Calculated properties

crystal & symmetry & case & functional & remark & highest phonon wavenumber at q = 0 (without LO–TO splitting) [1/cm] & lab value \\
\hline
Li2TaNbO6 & P4/mmm & - & MACE-MPA-0 (machine-learned potential) & without LO-TO splitting & 895 & - \\
TiVNbN3 & P3m1 & - & PET-OMat-S (machine-learned potential) & without LO-TO splitting & 568 & - \\
rocksalt rubidium fluoride & - & under biaxial strain of -2% in the (110) plane & DFT (PBE) & without LO-TO splitting & 158 & unstrained RbF (Fm-3m): highest zone-centre phonon = 156 cm⁻¹ (far-infrared reflection) \\
GeSb2S2Te2 & #160 & - & r2SCAN+rVV10 & without LO-TO splitting & 243 & - \\
Ru-Co-Sn-Al compound RuCoSnAl & #99 & - & MACE-MPA-0 (machine-learned potential) & without LO-TO splitting & 295 & - \\
GdPtHgCd & F-43m & - & SevenNet-l3i5 (machine-learned potential) & without LO-TO splitting & 106 & - \\
WN2 (tungsten dinitride) & #194 & -1.2% axial strain in the [0001] direction & DFT (PBE) & without LO-TO splitting & 1137 & - \\
AlCu & P-6m2 & - & EAM (force field) & without LO-TO splitting & 305 & - \\
S (sulfur) & #154 & -1.5% axial strain in the [1-100] direction & PBE+D3(BJ) & without LO-TO splitting & 459 & unstrained S (orthorhombic (rhombic), Fddd): highest zone-centre phonon = 473 cm⁻¹ (polycrystal, 300 K, Raman-active Ag internal mode, Raman scattering) \\
B2 YZn & - & under biaxial strain of -2% in the (111) plane & DFT (r2SCAN) & without LO-TO splitting & 162 & - \\
vanadium tantalum carbide (V2Ta3C5) & #12 & - & PET-MAD-S 1.6 (machine-learned potential) & without LO-TO splitting & 665 & - \\
α-cristobalite silica & #92 & -1.5% strain along the [001] axis, no transverse cell relaxation & DFT (PBE) & without LO-TO splitting & 1167 & unstrained SiO2 (P41212): highest zone-centre phonon = 1196 cm⁻¹ (powder, infrared spectroscopy) \\
AlB3N3As & #44 & - & GFN1-xTB (tight binding) & doubtful: it relaxed to a cell whose proportions differ from the given one's by over 8%; without LO-TO splitting & 1164 & - \\
h-BN & P63/mmc & +1.6% uniaxial strain along [11-20], other dimensions held & GFN1-xTB (tight binding) & without LO-TO splitting & 1219 & unstrained BN (hexagonal, AA' stacking, P63/mmc): highest zone-centre phonon = 1367 cm⁻¹ (infrared spectroscopy) \\
ordered Ba0.75Sr0.25Te & #221 & - & DFT (PBEsol) & without LO-TO splitting & 111 & - \\
TiPdNi2Si4 & Pm & - & PET-OMat-S (machine-learned potential) & without LO-TO splitting & 416 & - \\
vanadium molybdenum nitride (VMoN2) & #164 & under biaxial strain of -3% in the (0001) plane & DFT (PBEsol) & without LO-TO splitting & 685 & - \\
magnesium zinc oxide (Mg2ZnO3) & #139 & -1.6% axial strain in the [100] direction & DFT (PBEsol) & without LO-TO splitting & 555 & - \\
β1-trinickel silicide & - & under biaxial strain of +1.2% in the (111) plane & GFN1-xTB (tight binding) & without LO-TO splitting & 157 & - \\
cadmium lead telluride (CdPbTe2) & #156 & - & MACE-MPA-0 (machine-learned potential) & without LO-TO splitting & 122 & - \\
GeSiC2 & R3m & on the lattice of SnSiC2 & BLYP & without LO-TO splitting & 616 & - \\
CdZnSe2 & P3m1 & - & PET-OMAD-S+D3(BJ) (machine-learned potential) & without LO-TO splitting & 220 & - \\
VSeTe & - & sheet, on the lattice of MoSeTe & MACE-MPA-0 (machine-learned potential) & without LO-TO splitting & 277 & - \\
B1 barium oxide & - & - & PET-MAD-S 1.6+D3(BJ) (machine-learned potential) & without LO-TO splitting & 125 & highest zone-centre phonon = 146 cm⁻¹ (infrared TO mode) \\
niobium vanadium nitride (NbVN2) & #25 & under biaxial strain of +1.6% in the (001) plane & SevenNet-l3i5 (machine-learned potential) & without LO-TO splitting & 617 & - \\
Hf3IrSi4 & Pm & - & PET-OMat-S (machine-learned potential) & without LO-TO splitting & 412 & - \\
InSbSe3 & #160 & under biaxial strain of +1.5% in the (0001) plane & rVV10 & without LO-TO splitting & 184 & - \\
Zr3Mo2AlN6 & P3m1 & - & SevenNet-l3i5 (machine-learned potential) & without LO-TO splitting & 628 & - \\
scandium yttrium lutetium oxide (ScYLu2O6) & #155 & - & MACE-MPA-0 (machine-learned potential) & without LO-TO splitting & 621 & - \\
tantalum vanadium selenide (TaVSe5) & #6 & - & PET-MAD-S 1.6 (machine-learned potential) & without LO-TO splitting & 434 & - \\
HgZnTe2 & P3m1 & - & DFT (r2SCAN) & without LO-TO splitting & 170 & - \\
ordered Mg0.75Zn0.25O & #221 & - & DFT (PBEsol) & without LO-TO splitting & 517 & - \\